First-principles data

| crystal | space group | case | functional | remark | result | measured |
|---|---|---|---|---|---|---|
| cubic Sr3NTe | Pm-3m | - | r2SCAN+rVV10 | - | net magnetic moment μ 0.00 μ_B/atom | - |
| orthorhombic MoNa3O3N | Pmn2_1 | - | r²SCAN | - | calculated density 2.98 g cm⁻³; formation energy with respect to competing phases -39 meV per atom; atomisation energy per atom 4.49 eV/atom | - |
| monoclinic ZnLi2GeS4 | Pc | - | r²SCAN | - | V/N 20.1 Å3/atom | volume = 19.84 Å³/atom (296 K, diffraction) |
| CuTi2TaS6 | R-3 | (11-20) surface | r2SCAN+rVV10 | - | electron work function 5.39 eV | - |
| rhombohedral LuSiCN | R-3m | - | r²SCAN | - | V/N 12.2 Å3/atom | - |
| HfO2 with an O vacancy on a threefold site next to Sn (Δμ(O) = −2 eV) | - | - | VASP (PBEsol, Makov-Payne) | - | thermal ionisation energy of the first trapped electron 1.80 eV; E_opt of the first trapped electron 3.15 eV; U (correlation energy) -0.512 eV | - |
| tetragonal Bi2OS2 | P4/nmm | - | r2SCAN+rVV10 | - | V/N 21.7 Å3/atom | - |
| rhombohedral Pd7Y3Ca3 | R3 | - | r²SCAN | - | V/N 21.9 Å3/atom | - |
| orthorhombic AlTi5Ge2 | Cmcm | - | r²SCAN | - | V/N 16.3 Å3/atom | - |
| Lu3Si5/Si interface with 1/3 ML Bi in plane 2 and a doping concentration of 3 × 10²⁰ cm⁻³ | - | - | VASP (PBE) | - | n-type SBH -0.0774 eV; Fermi-level penetration into the slab's own bands 0.077 eV; log10 of ρ_c for the n-type contact -9.44 Ω cm²; log10 of ρ_c for the p-type contact -8.25 Ω cm² | - |
| orthorhombic MoZn3N4 | Pmn2_1 | - | HSE | - | theoretical min. direct gap 3.56 eV | - |
| monoclinic Ga5Ag5Te6S4 | P2 | - | r2SCAN+rVV10 | - | formation enthalpy -0.39 eV/atom | - |
| Ca2MgAs2 | Cmc21 | - | r2SCAN+rVV10 | - | theoretical bandgap energy 1.58 eV | - |
| CuAl2-type FeGe2 | - | - | GGA-PBE | - | calculated density 7.72 g cm⁻³; formation energy with respect to competing phases 28 meV per atom; atomisation energy per atom 4.19 eV/atom; D(E_F) 0.30 per eV per atom | density = 7.7 g/cm³ (tetragonal) |
| hexagonal LuTlS2 | P6_3/mmc | - | HSE | - | theoretical min. direct gap 3.03 eV | - |
| double perovskite MgPb2TeO6 | R-3 | - | r2SCAN+rVV10 | - | net magnetic moment μ 0.00 μ_B/atom | - |
| KLi2TaTe4 | I-42m | - | r2SCAN+rVV10 | - | V/N 31.6 Å3/atom | - |
| rhombohedral PbCs4Cl6 | R-3c | - | r2SCAN+rVV10 | - | net magnetic moment μ 0.00 μ_B/atom | - |
| monoclinic NbTe2 | C2/m | - | r2SCAN+D4 | - | calculated density 7.15 g cm⁻³; formation energy with respect to competing phases -51 meV per atom; D(E_F) 0.37 per eV per atom | density = 7.62 g/cm³ |
| double perovskite AgBa2IO6 | - | - | r2SCAN+rVV10 | - | formation enthalpy -1.73 eV/atom | - |
| trigonal RhTeI | P3m1 | - | r2SCAN+rVV10 | - | V/N 27.5 Å3/atom | - |
| TiPt5P | P4/mmm | - | r²SCAN | the magnetic order is undecided | net magnetic moment μ 0.00 μ_B/atom | - |
| Pb7BeI16 | Cm | - | rev-vdW-DF2 | - | formation enthalpy -0.59 eV/atom | - |
| tetragonal Nb3BrCl6 | I4/mmm | - | r2SCAN+rVV10 | - | net magnetic moment μ 0.00 μ_B/atom | - |
| hexagonal Rh3BaB2 | P6/mmm | - | GGA-PBE | - | calculated density 9.08 g cm⁻³; formation energy with respect to competing phases 11 meV per atom; atomisation energy per atom 5.69 eV/atom; D(E_F) 0.30 per eV per atom | - |
| SrThI6 | P-31c | interstitial H | the study of a defect in HSE06 (on r2SCAN+rVV10's structures) | - | donor level below the CBM (HSE06) 2.12 eV; HSE06 acceptor ionisation energy of the defect, measured from the top of the valence band 1.96 eV; HSE06 trap depth of the deepest defect level, relative to the nearest band edge 1.96 eV | - |
| tetragonal Rh2Ti2La | P4/nmm | - | r²SCAN | - | net magnetic moment μ 0.00 μ_B/atom | - |
| rhombohedral La2NSe | R-3m | - | r²SCAN | - | theoretical bandgap energy 0.00 eV | - |
| orthorhombic Al4ThYPr | Imm2 | - | r²SCAN | 4f moments left out | net magnetic moment μ 0.13 μ_B/atom | - |
| Al2O3: α-Al2O3 with 1 Hf added, and 1 Al and 2 O removed, in charge state +1, structure 455f3f | - | - | Our DFT code (PBEsol) | - | energy relative to the starting structure -0.01 eV | - |
| orthorhombic Ba3P4 | Fdd2 | - | r2SCAN+rVV10 | - | formation enthalpy -1.19 eV/atom | - |
| monoclinic Sc8LiK7Cl16F16 | C2 | - | HSE | - | theoretical bandgap energy 6.04 eV | - |